Within PBEsol, NbVN₂ [Pmm2] (under biaxial strain of +0.75% in the (001) plane) is found to have a volume per atom of 9.7 Å3/atom.
Within SevenNet-l3i5 (machine-learned potential), RbCd₂BO₃F₂ [R32] (remark: without LO-TO splitting) is found to have a highest Γ-point phonon frequency of 1199 cm-1.
Within PBE, CsCl-type CaTl (+3.38% shear deformation between [001] and [110]) is found to have a lowest optical phonon frequency at Γ (imaginary shown as negative) of 114.5 cm-1.
A 2D sheet of ZrSe₂ was studied in LDA, where its computed band gap equals 0.31 eV.
AlGaCO [R3m] (at 20 GPa) was studied in r2SCAN, where its lowest optical phonon frequency at Γ (imaginary shown as negative) equals 153.5 cm-1.
Within PBEsol, In₃B₃P₄As₂ [Cm] (remark: doubtful: it includes the strain energy of another functional's geometry) is found to have a ΔEf of 0.16 eV/atom.
Ag₃Sn₄ [Amm2] was studied in PBE, where its near-Fermi-level density of states (DOS, window half-width ≈ 0.2 eV) equals 0.389 states/eV per atom.
Within HSE06, Ge₂ZrSiO₆ [Pmm2] is found to have a computed minimum direct band gap of 3.390 eV.
Within PET-OMat-S (machine-learned potential), CuCo₂O₄ [Fd3̄m] is found to have a volume per atom of 9.5 Å3/atom.
Ag₂Se [Pn3̄m] was studied in GLLB-SC, where its computed minimum direct band gap equals 2.946 eV. In experiments on Ag2Se (P212121), the band gap is 0.07 eV (approximate).
Ga₂AlAs₂Sb [Cm] (+2.25% shear deformation between [001] and [010]) was studied in LDA, where its computed band gap equals 0.21 eV.
Within PBE, FeAsS [P2₁/c] is found to have an effective mass of electrons of 2.78 mₑ.
Within LDA, a 2D sheet of As (remark: doubtful: it relaxed to a cell whose proportions differ from the given one's by over 8%) is found to have an ionization potential of 3.84 eV.
Lu₃ScAg₄ [Im3̄m] (at the lattice parameters of ScCd₃Ag₄) was studied in LDA, where its N(EF) equals 0.601 states/eV per atom.
Within revPBE, CuZnO₂ [F4̄3m] is found to have a ΔEf of -0.91 eV/atom.
Within TPSS, S [Pm3̄m] (uniaxially strained by +1.5% along [111], zero transverse strain) is found to have a near-Fermi-level density of states (DOS, window half-width ≈ 0.2 eV) of 0.482 states/eV per atom and an avg. Fermi velocity vF of 14.67 10⁵ m/s.
Within AM05, IrNi₂GeSi₂ [Pm] is found to have a near-Fermi-level density of states (DOS, window half-width ≈ 0.4 eV) of 0.208 states/eV per atom.
Within PBEsol, Nd2O3 [P-3m1] (+0.5% biaxial strain in the (0001) plane) is found to have a largest atomic spin magnetic moment of 2.827 μ_B, a strain energy per atom of 0.485 meV per atom and an average in-plane stress (tensile positive) of 1.256 GPa. Experiment gives unstrained Nd2O3 (trigonal A-type, P-3m1) an ordered moment of 1.87 μB (ceramic, for Nd, 0.28 K, neutron powder diffraction).
ordered W₀.₅Mo₀.₅S₂ [R3m] was studied in vdW-DF, where its computed minimum direct band gap equals 1.583 eV. In the lab, W0.5Mo0.5S2 (alloy, P63/mmc) shows a smallest direct gap of 1.92 eV (80 K, reflectance).
Within PBEsol, Na₆SiWO₈ [P2] (remark: doubtful) is found to have a hole conductivity effective mass (directional harmonic mean) of 2.894 mₑ.
Ni2Al5 [I4/mmm] (+2.4% uniaxial strain along [110]) was studied in PBE, where its volume per atom equals 14.2 Å3/atom.
WMoS₂Se₂ [R3m] was studied in PBE+D3(BJ), where its computed band gap equals 0.61 eV. In experiments on WMoS2Se2 (alloy, P63/mmc), the optical gap is 1.74 eV (nanostructure, UV-Vis absorbance).
Within PBEsol, La₂RuAlO₆ [Fm3̄m] is found to have a largest atomic spin magnetic moment of 0.464 μ_B, a near-Fermi-level density of states (DOS, window half-width ≈ 0.2 eV) of 0.386 states/eV per atom and a spin polarization P close to the Fermi level of -32.63 %.
Hf₃Mo₃Sn₂ [R32] (under biaxial strain of +2.4% in the (112̄0) plane) was studied in r2SCAN, where its near-Fermi-level density of states (DOS, window half-width ≈ 0.2 eV) equals 0.912 states/eV per atom, its strain energy per atom equals 12.80 meV per atom and its average in-plane stress (tensile positive) equals 4.393 GPa.
ordered Sn₀.₅Si₀.₁₂₅Ge₀.₃₇₅ [P3m1] (under biaxial strain of +3% in the (0001) plane) was studied in PBEsol, where its lattice strain Δd/d0 of the (0001) planes equals -1.548 %.
Within r2SCAN, Hf₃SnO₈ [P4̄m2] (at 4 GPa) is found to have a volume per atom of 10.9 Å3/atom.
Within r2SCAN+rVV10, CaAl₂HfO₆ [R32] is found to have a ΔEf of -3.41 eV/atom.
Within PBE, RhCo [Pm3̄m] is found to have a density of 10.27 g/cm^3, an average nearest-neighbor distance of 2.571 Å, a lattice parameter along the a axis of 2.969 Å and a d_min(Rh–any atom) of 2.571 Å.
Within PBE, β-FeB (AFM, alternating (010) planes) is found to have a volume per atom of 8.0 Å3/atom. As measured, FeB (Pnma) has a volume of 8.23 Å³/atom (300 K, diffraction).
Within PBEsol, Bi₂TiAlO₆ [Amm2] is found to have a lattice parameter along the a axis of 7.726 Å, a lattice constant b of 5.478 Å, a cell parameter along the c axis of 5.593 Å, a density of 8.260 g/cm^3 and an average nearest-neighbor distance of 1.958 Å.
Within vdW-DF-cx, Al₃As₂Sb [P3m1] is found to have a volume per atom of 25.6 Å3/atom.
Within PET-MAD-S 1.6 (machine-learned potential), AgAlW₂O₈ [C2/c] is found to have a lowest optical phonon frequency at Γ (imaginary shown as negative) of 66.60 cm-1.